SevenNet-0 (machine-learned potential) gives Pb₂HfRuO₆ (space group I4mm) a softest optical mode frequency at q = 0 (negative if unstable) of -66.35 cm-1.
DFT-LDA predicts that SrSnZr₂O₆ (space group P4/mmm) (under 4 GPa) has a computed VBM–CBM gap of 2.91 eV.
EAM (force field) predicts that Co₂PdNi₄ (space group R3̄m) (-1.2% (0001) biaxial strain) has an elastic strain energy of 3.766 meV/atom and a mean biaxial stress (tension positive) of -4.459 GPa.
PET-MAD-S 1.6 (machine-learned potential) predicts that HgZnS₂ (space group P6₃mc) (in the HgZnSe₂ lattice) has an arithmetic mean of the Voigt and Reuss shear moduli of 20.67 GPa, an isotropic Young's modulus in the Voigt–Reuss–Hill (VRH) scheme of 50.87 GPa, a second-order elastic constant C11 of 56.68 GPa, a second-order elastic constant C12 of 20.90 GPa, a second-order elastic constant C13 of 13.17 GPa and a second-order elastic constant C33 of 76.22 GPa.
DFT (PBE) gives AgNbO₃ (silver metaniobate) (space group Fd3̄m) an arithmetic mean of the Voigt and Reuss shear moduli of 49.78 GPa, an isotropic Young's modulus in the Voigt–Reuss–Hill (VRH) scheme of 131.1 GPa, a second-order elastic constant C11 of 171.2 GPa, a second-order elastic constant C12 of 92.74 GPa and a second-order elastic constant C44 of 58.38 GPa.
DFT (PBE) gives CsPd₂F₅ (space group Imma) (+2.25% (001) biaxial strain) a D(E) averaged from about 0.4 eV below to about 0.4 eV above EF of 0.551 states/eV per atom, an elastic strain energy of 3.027 meV/atom and a mean biaxial stress (tension positive) of 1.165 GPa.
PBEsol+D3(BJ) predicts that cubic zinc telluride has a V/N of 26.7 Å³/atom. As measured, ZnTe (F-43m) has a volume of 28.08 Å³/atom (diffraction).
DFT-LDA predicts that SnGe₅Se₂Te₄ (space group Cm) (+2% axial strain in the [001] direction) has a computed VBM–CBM gap of 0.25 eV.
PET-OMAD-S+D3(BJ) (machine-learned potential) gives Y₂ScGaN₄ (space group P2/m) a ΔHf of -1.54 eV/atom.
MACE-MPA-0 (machine-learned potential) predicts that ZnSn₃O₄ (space group P4mm) (under 3 GPa) has a V/N of 17.5 Å³/atom.
DFT (PBEsol) predicts that MoSi2 (space group Fm-3m) has a ρ of 5.174 g/cm^3, an avg. NN distance rNN of 2.512 angstrom, an a of 5.802 angstrom and a shortest interatomic distance involving Mo of 2.512 angstrom. When MoSi2 (tetragonal, I4/mmm) is measured, the density is 6.24 g/cm³ (theoretical density).
SevenNet-0 (machine-learned potential) predicts that HfSnS₄ (space group P4̄m2) has a V/N of 21.3 Å³/atom.
DFT (PBE) predicts that LiBiO₃ (lithium bismuthate) (space group R3̄) has a θD from elastic constants of 255.8 K.
HSE06@PBE predicts that cubic barium zirconium oxide (space group Pm3̄m) (starting from the Amm2 structure) has a computed lowest direct bandgap of 5.304 eV. Experimentally, it has a smallest direct gap of 4.89 eV (cubic perovskite, UV-visible transmittance).
r2SCAN meta-GGA gives CaCO3 (space group Pnma) a computed VBM–CBM gap of 5.45 eV.
DFT (PBEsol) predicts that BaNb3O6 (space group R3m) (+1% uniaxial strain along [0001], other dimensions held) has a computed VBM–CBM gap of 0.00 eV.
rev-vdW-DF2 predicts that Sn₂Si₄C₃Ge₃ (space group P3m1) (+3.6% (0001) biaxial strain, out-of-plane dimension fixed) has a D(E) averaged from about 0.4 eV below to about 0.4 eV above EF of 0.168 states/eV per atom.
DFT (PBEsol) gives ZrTiO₄ (zirconium titanate) (space group Cmmm) (-0.5% (001) biaxial strain) a maximum first-shell bond length around titanium of 1.993 angstrom and a lattice strain Δd/d0 of the (001) planes of 0.348 %.
MACE-MPA-0+D3(BJ) (machine-learned potential) predicts that GaAl₂B₂As₅ (space group Imm2) (-1% axial strain in the [100] direction) (remark: without LO-TO splitting) has a maximum zone-center phonon frequency (no LO-TO splitting) of 459 cm-1.
EAM (force field) predicts that fcc nickel has an arithmetic mean of the Voigt and Reuss shear moduli of 86.38 GPa, an isotropic Young's modulus in the Voigt–Reuss–Hill (VRH) scheme of 223.6 GPa, a second-order elastic constant C11 of 247.0 GPa, a second-order elastic constant C12 of 148.4 GPa, a second-order elastic constant C44 of 125.7 GPa and a νH of 0.294. As measured, it has a shear modulus of 76 GPa (electroformed), a Young's modulus of 215 GPa (99% Ni), a C11 of 247 GPa (cubic, single crystal, 298 K), a C12 of 147 GPa (single crystal, bulk value, ultrasonic), a C44 of 124.2 GPa (single crystal, 300 K) and a Poisson's ratio of 0.3 (annealed).
HSE06@PBE gives InGaAlSb3 (space group Cm) a computed VBM–CBM gap of 0.85 eV.
revPBE gives Co (space group Fm-3m) a V/N of 11.2 Å³/atom. When it is measured, the volume is 11.17 Å³/atom (diffraction).
SevenNet-0+D3(BJ) (machine-learned potential) predicts that AgGaS₂ (silver gallium disulfide) (space group R3m) has a V/N of 18.7 Å³/atom. Measurements on AgGaS2 (I-42d) find a volume of 21.30 Å³/atom (diffraction).
DFT (PBEsol) gives MgCd3 (space group Pm-3m) a V/N of 20.6 Å³/atom. Experiment gives MgCd3 (P63/mmc) a volume of 21.22 Å³/atom (diffraction).
rev-vdW-DF2 predicts that TiPtSe₄ (space group P3̄m1) (+2% (0001) biaxial strain) has a lattice strain Δd/d0 of the (0001) planes of -2.000 %.
DFT (PBEsol) gives chalcopyrite cadmium germanium diphosphide an a of 5.718 angstrom, a unit-cell parameter c of 10.84 angstrom, a ρ of 4.627 g/cm^3 and an avg. NN distance rNN of 2.387 angstrom. In experiments on it, a = 5.741, c = 10.775 Å (chalcopyrite, 298 K) and the density is 4.626 g/cm³ (chalcopyrite, single crystal, directly measured density).
DFT (PBE) gives Sn₃Ge₅ (space group P3m1) an a of 4.289 angstrom, a unit-cell parameter c of 14.28 angstrom, a ρ of 5.250 g/cm^3, an avg. NN distance rNN of 2.597 angstrom, a min. Ge–1NN distance of 2.500 angstrom and a maximum first-shell bond length around germanium of 2.698 angstrom.
PET-OMat-S (machine-learned potential) gives cuprite-type disilver oxide (under 2 GPa) (remark: without LO-TO splitting) a maximum zone-center phonon frequency (no LO-TO splitting) of 537 cm-1. When Ag2O (Pn-3m) at ambient pressure is measured, the highest zone-centre phonon is 540 cm⁻¹ (powder, 300 K, far-infrared absorption).
PET-MAD-S 1.6 (machine-learned potential) predicts that wurtzite gallium(III) antimonide (space group P6₃mc) (under 2 GPa) has a V/N of 27.9 Å³/atom.
Stillinger-Weber (force field) predicts that Zn₈S₅Se₃ (space group P3m1) (+1% (0001) biaxial strain) has an elastic strain energy of 1.731 meV/atom and a mean biaxial stress (tension positive) of 1.315 GPa.
DFT (PBE) gives Pt2CuAl (space group P4/mmm) an a of 4.001 angstrom, a unit-cell parameter c of 3.539 angstrom, a ρ of 14.09 g/cm^3 and an avg. NN distance rNN of 2.671 angstrom.
rVV10 gives MoWTe₄ (space group C2/m) (-1.5% axial strain in the [010] direction) an a of 29.24 angstrom, a b lattice parameter of 3.544 angstrom, a unit-cell parameter c of 6.254 angstrom, a ρ of 8.290 g/cm^3, an avg. NN distance rNN of 2.759 angstrom and a min. Mo–1NN distance of 2.757 angstrom.